First-principles data

In the lab, PbSnO3 (Fd-3m) shows a band gap of 2.8 eV (powder, UV-vis diffuse reflectance). At the HSE06 level, lead metastannate (PbSnO3) (space group R-3) shows a computed least direct gap of 4.23 eV.

At the HSE06 level, hafnium germanate (HfGeO4) (space group I4_1/a) shows a computed least direct gap of 6.31 eV.

At the HSE06 level, lithium metaaluminate (LiAlO2) (space group R-3m) shows a computed least direct gap of 8.07 eV.

According to HSE06, LuGaGeO5 (space group Pbam) has a computed least direct gap of 5.15 eV.

At the HSE06 level, Pb2Ti7SnO20 (space group P2/c) shows a computed least direct gap of 3.56 eV.

According to HSE06, ordered In0.5Al0.5Cl2 (space group I4_1/a) has a computed least direct gap of 4.88 eV.

At the HSE06 level, Tl2SiF6 (space group Fm-3m) shows a computed least direct gap of 6.12 eV.

According to HSE06, thortveitite-type cadmium pyrovanadate has a computed least direct gap of 4.21 eV.

At the HSE06 level, bismuth oxysulfide (Bi2O2S) (space group Pnnm) shows a computed least direct gap of 1.99 eV.

At the r²SCAN level, BeZrN2 (space group P3m1) shows a computed least direct gap of 2.86 eV.

According to r2SCAN+rVV10, NaCl-type radium selenide has a computed least direct gap of 2.59 eV.

According to HSE06, Sr2CuO2Br (space group R-3m) has a computed least direct gap of 4.23 eV.

At the HSE06 level, Tl2ZnSe4 (space group P1) shows a computed least direct gap of 1.60 eV.

At the HSE06 level, Li3AgTe2 (space group I-42d) shows a computed least direct gap of 2.70 eV.

According to HSE06, Na4(O2)(OH)2 (space group Cm) has a computed least direct gap of 3.92 eV.

According to HSE06, In(SeO4)(OH) (space group Cc) has a computed least direct gap of 4.68 eV.